Computed values

crystal  space group  case  functional  result  measured
Hg2TeSe  P3m1, No. 156  2 + 2 superlattice  r2SCAN  volume per atom 32.6 Å³/atom  -
WS2 (tungsten disulfide)  -  2D form, two layers, turned 180°, S over W  revPBE  calculated direct gap E_g,dir 1.893 eV  -
ZnHgSTe  P3m1  -  PET-MAD-S 1.6 (machine-learned potential)  volume per atom 27.2 Å³/atom  -
AgAl  Pbcm, No. 57  2 + 2 superlattice  r2SCAN  volume per atom 16.3 Å³/atom  AgAl (R-3m): volume 17.18 Å³/atom (diffraction)